LaBi2O4Br (P4/mmm), -0.8% [100] uniaxial strain / PBEsol / energy difference ΔE with respect to the unstrained lattice 0.421 meV/atom / uniaxial tensile stress (negative in compression) -0.932 GPa
MgLu2RhO6 (R-3) / PBEsol+U / net spin moment 0.1 Bohr magnetons per atom
sodium hexachloroplumbate (P-3m1) / HSE06 / calculated Eg 2.8 eV
TiGe (Immm) / HSE06 / calculated Eg 0.0 eV
wurtzite InP (P63mc), +1.5% uniaxial strain along [1-100] / Vashishta (force field) / lowest Γ-point phonon frequency excluding acoustic modes (imaginary reported as negative) 71.06 cm-1
ZnVF6 (P312) / PBEsol (remark: without LO-TO splitting) / highest phonon wavenumber at q = 0 (without LO–TO splitting) 618 cm-1
Zn3Ga2 (P-3m1) / r²SCAN (remark: without LO-TO splitting) / highest phonon wavenumber at q = 0 (without LO–TO splitting) 182 cm-1
CsNaS (P42/mmc) / PET-OMAD-S (machine-learned potential) (remark: without LO-TO splitting) / highest phonon wavenumber at q = 0 (without LO–TO splitting) 209 cm-1
Ca2SnF8 (C2/m), [010]–[001] shear strain: +0.75% / r²SCAN / static relative permittivity 7
Se3S (P1) / r2SCAN+D3(BJ) / atomic volume 28 Å3/atom
KCdP (P63/mmc) / PBEsol / Debye temperature derived from elastic moduli 264.9 K
CuSi (Immm), at 2.5 GPa / r2SCAN+rVV10 / atomic volume 13 Å3/atom
Ca4Ga2Al (R-3m) / LDA / heat of formation -0.3 eV atom⁻¹
Pb4CaTe5 (I4/mmm) / PET-OMat-S (machine-learned potential) / elastic tensor component C44 10.92 GPa / Hill-averaged Poisson ratio 0.283 / polycrystalline P-wave velocity 2.979 km/s / polycrystalline shear wave velocity 1.639 km/s / Debye temperature derived from elastic moduli 166.2 K
MnAlF5 (Immm), (100) plane strained biaxially by +0.8% / LDA / net spin moment 0.7 Bohr magnetons per atom
tetradymite (Bi2Te2S) (R-3m), +2.25% shear strain between [1-100] and [0001] / GW (G0W0 from HSE06) / calculated Eg 0.8 eV; vs experiment: unstrained Bi2Te2S (R-3m): band gap 0.22 eV (polycrystal, from the Seebeck coefficient against temperature)
ordered ZnS0.25Se0.25Te0.5 (Amm2) / r²SCAN / heat of formation -0.7 eV atom⁻¹
dicopper tin trisulfide (Imm2) / HSE06 / atomic volume 20 Å3/atom; vs experiment: Cu2SnS3 (Cc): volume 20.11 Å³/atom (diffraction)
BaTeSe2 (P4mm) / r²SCAN / heat of formation -1.2 eV atom⁻¹
zinc-blende cupric oxide, +2.4% [110] uniaxial strain / MACE-MPA-0 (machine-learned potential) / energy difference ΔE with respect to the unstrained lattice 0.042 meV/atom / uniaxial tensile stress (negative in compression) 0.031 GPa
KLuRuH6 (F-43m) / r2SCAN+D3(BJ)-ATM / atomic volume 10 Å3/atom
RbK2LaI6 (R3) / MACE-MPA-0 (machine-learned potential) / atomic volume 53 Å3/atom
RbK2InCl4 (P2/m), (001) plane strained biaxially by -0.75% / r²SCAN / unit-cell parameter a 7.743 Å / b-axis lattice constant 4.480 Å / c 7.937 Å / crystal density 2.680 g/cm³ / avg. NN distance rNN 3.161 Å / minimum distance from In to its nearest neighbors 3.220 Å
LuInW2O8 (P-3m1) / HSE06 / heat of formation -2.3 eV atom⁻¹
HfNbN2 (Pmma) / vdW-DF-cx / density of states within about 0.2 eV of the Fermi energy 0.435 states/eV per atom
zirconium silicate (P63mc) / r²SCAN / heat of formation -3.2 eV atom⁻¹; vs experiment: ZrSiO4 (zircon, I41/amd): formation enthalpy -2033.4 kJ/mol (298 K)
B1 lutetium monoselenide / PBEsol / atomic volume 21 Å3/atom; vs experiment: volume 21.67 Å³/atom (diffraction)
BaAg2SnS4 (I222), -2.4% [010] uniaxial strain / B1WC / calculated Eg 1.3 eV; vs experiment: unstrained BaAg2SnS4 (I222): band gap 1.77 eV (powder, UV-Vis-NIR diffuse reflectance)
Zr3BN (R-3) / PBEsol / density of states within about 0.2 eV of the Fermi energy 0.681 states/eV per atom / G_Hill 64.47 GPa / E_VRH 171.9 GPa / elastic tensor component C11 253.1 GPa / elastic tensor component C12 137.3 GPa / elastic tensor component C13 121.5 GPa
cobalt triantimonide (Im-3), P = 0.5 GPa / PBEsol / calculated smallest valence-to-conduction band gap at the same k-point 0.288 eV; vs experiment: CoSb3 (skutterudite, Im-3) at ambient pressure: band gap 0.23 eV
Li2CdBr4 (P-42m) / PBEsol+U+D3(BJ)-ATM / lowest Γ-point phonon frequency excluding acoustic modes (imaginary reported as negative) 44.04 cm-1 / direction-averaged optical dielectric constant 3.430 / n∞ (orientational average) 1.852 / birefringence (ne − no) -0.006
CsLiCdO2 (P3m1) / PBEsol / average electron effective mass 0.28 m_e